DFT results

With r2SCAN-L, we obtain for SbSBr in Pnma a heat of formation of -0.50 eV/atom.

Calculations on Ir2Lu in #227 with AM05 yield an a-axis lattice constant of 7.418 angstrom. In the lab, Ir2Lu (Fd-3m) shows a = 7.453 Å (diffraction).

With G0W0 from PBE, we obtain for NaSb in #14 (structure relaxed with r2SCAN+rVV10) a calculated VBM–CBM gap of 0.90 eV. As measured, it has a band gap of 0.8 eV (monoclinic, approximate).

With r2SCAN+rVV10, we obtain for perovskite rubidium manganese fluoride in #221 a spin moment at the Mn site of 4.21 μ_B.